First-principles data

Fe5Co3 in Cmmm (+0.75% biaxial strain in the (001) plane) was studied in DFT (PBE), where its cell length a equals 2.852 Å, its unit-cell parameter b equals 4.066 Å, its unit-cell edge length c equals 15.97 Å, its crystallographic density Dx equals 8.179 g/cm³, its average distance from each atom to its closest neighbor equals 2.447 Å and its d_min(Fe–first shell) equals 2.445 Å.

PbSi3C2Ge2 in Amm2 was studied in DFT (PBEsol), where its crystallographic density Dx equals 5.630 g/cm³, its average distance from each atom to its closest neighbor equals 2.087 Å, its cell length a equals 3.815 Å, its unit-cell parameter b equals 6.448 Å, its unit-cell edge length c equals 11.05 Å and its mean Pb-site bond distance (CN = 2) equals 2.298 Å.

Au4InSn in C2, #5 (+1.6% biaxial strain in the (001) plane) was studied in DFT (PBEsol), where its longest Au bond length in the first coordination shell equals 3.429 Å and its ε⊥ (normal to the (001) plane) equals -3.211 %.

Nb2AsP in Pc, #7 (-1.5% uniaxial strain along [100], other dimensions held) was studied in PET-OMAD-S (machine-learned potential), where its strain energy per atom equals 4.526 meV per atom and its uniaxial tensile stress (negative in compression) equals -5.931 GPa.

Within DFT (PBEsol), Li2PbGeS4 in I-4 (-3% biaxial strain in the (001) plane) is found to have a cell length a of 5.586 Å, a unit-cell edge length c of 11.89 Å, a crystallographic density Dx of 3.775 g/cm³, an average distance from each atom to its closest neighbor of 2.360 Å, a d_min(Li–first shell) of 2.435 Å and a longest Li bond length in the first coordination shell of 2.496 Å. Experiment gives unstrained Li2PbGeS4 (tetragonal, I-42m) a density of 4.244 g/cm³ (173 K, calculated from X-ray cell).

Within DFT (PBE), Ta2VC3 in P-3m1, #164 (-2.4% uniaxial strain along [0001]) is found to have an atomic volume of 10 A^3/atom.

Within SevenNet-0 (machine-learned potential), hexagonal close-packed Ta is found to have an atomic volume of 19 A^3/atom. Experimentally, Ta (P-421m) has a volume of 18.34 Å³/atom (diffraction).

Within DFT (LDA), SnO2 in Fm-3m (on the lattice of VO2) is found to have a computed minimum direct energy gap of 4.438 eV. Experiment gives unstrained SnO2 (P42/mnm) a band gap of 3.6 eV (bulk).

InGa2N3 in P63mc, #186 was studied in PBE+D3, where its directional harmonic mean hole mass ⟨1/mh*⟩⁻¹ equals 0.248 mₑ.

YCuOS in Pmm2, #25 (at 15 GPa) was studied in DFT (PBEsol), where its atomic volume equals 15 A^3/atom.

Within DFT (r2SCAN), YGaN2 in R-3m, #166 (remark: without LO-TO splitting) is found to have a maximum zone-center phonon frequency (no LO-TO splitting) of 605 cm^-1.

rhombohedral Sb in R-3m, #166 (+2.4% uniaxial strain along [0001], other dimensions held) was studied in DFT (PBE) (remark: doubtful: the k-mesh, or the interpolation on it, may be too coarse), where its N(E) within ~0.2 eV of EF equals 0.071 states/eV per atom.